First-principles data

orthorhombic SnAl3WTi in Fdd2, orthorhombic / PET-OMAD-S (machine-learned potential) / θD from elastic constants 341.4 K
Bi2FeRuO6 in R3 / PET-OMat-S (machine-learned potential) / θD from elastic constants 280.9 K
Ta3Fe in Fm-3m / EAM (force field) / θD from elastic constants 225.7 K
trigonal GaBP2 in P3m1, trigonal / DFT-PBEsol / θD from elastic constants 611.4 K
tetragonal ordered Ga0.8Al0.2As in I-4, tetragonal / PET-OMat-S+D3(BJ) (machine-learned potential) / θD from elastic constants 330.4 K
cubic BiMg3Li4 in Im-3m, cubic / DFT-r2SCAN / θD from elastic constants 308.7 K
monoclinic Ge3HfSi2N8 in C2, monoclinic / PET-MAD-S 1.6+D3(BJ) (machine-learned potential) / θD from elastic constants 583.1 K
tetragonal Bi2Pt in I4/mmm, tetragonal / DFT-PBE / θD from elastic constants 116.4 K [experimental value: Bi2Pt (cubic beta phase, Pa-3): Debye temperature 199 K (single crystal, calorimetric, relaxation calorimetry)]